DFT results

Compound & Space group & Case & Functional & Remark & Highest optical phonon frequency at Γ [cm-1] & experiment \\
\hline
AlInSi2S6 & Cm & -1.2% uniaxial strain along [100] & rVV10 & without LO-TO splitting & 559 & - \\
InGa₂AlO₆ & R3̄, no. 148 & +0.75% biaxial strain in the (0001) plane & DFT (r2SCAN) & without LO-TO splitting & 687 & - \\
Mo₂B₃ & Imm2, no. 44 & - & PET-OMat-S (machine-learned potential) & without LO-TO splitting & 813 & - \\
Sn₂SiS₃Se₃ & P3m1, no. 156 & on the lattice of Sn2GeS3Se3 & r2SCAN+D3(BJ) & without LO-TO splitting & 450 & - \\
monoclinic Cu₂SiS₃ & - & +3% biaxial strain in the (001) plane, other dimensions held & DFT (r2SCAN) & without LO-TO splitting & 520 & - \\
Sn2Hg2ZnS5 & R3m & - & DFT (PBEsol) & without LO-TO splitting & 300 & - \\
B₂Ga₂Al₃As₇ & R3m, no. 160 & - & DFT (PBEsol) & without LO-TO splitting & 626 & - \\
Ba2PBr & R-3m & - & PET-OMat-S (machine-learned potential) & without LO-TO splitting & 210 & - \\
LuTi₂Ga₄ & I4/mmm, no. 139 & +1.2% uniaxial strain along [001] & DFT (r2SCAN) & without LO-TO splitting & 299 & - \\
ZnGa4As4S & R3m & - & DFT (r2SCAN) & without LO-TO splitting & 344 & - \\
ZnC4H4O4 & C2 & - & DFT (PBEsol) & without LO-TO splitting & 3023 & - \\
ZnTe & F-43m & +0.75% shear strain between [110] and [001] & DFT (PBEsol) & without LO-TO splitting & 183 & unstrained ZnTe (zinc blende, F-43m): highest zone-centre phonon = 177 cm⁻¹ (single crystal, 300 K, off-resonance Raman) \\
Ba₂GaSbO₆ & Fm3̄m, no. 225 & - & DFT (PBEsol) & without LO-TO splitting & 710 & - \\
BaCaZnMg & F4̄3m, no. 216 & - & DFT (PBEsol) & without LO-TO splitting & 176 & - \\
W₄Si₃Ge₅ & Imm2, no. 44 & at 10 GPa & DFT (PBEsol) & without LO-TO splitting & 387 & - \\
BaSrNb₂O₆ & Fm3̄m, no. 225 & at 5 GPa & PET-OMat-S (machine-learned potential) & without LO-TO splitting & 776 & - \\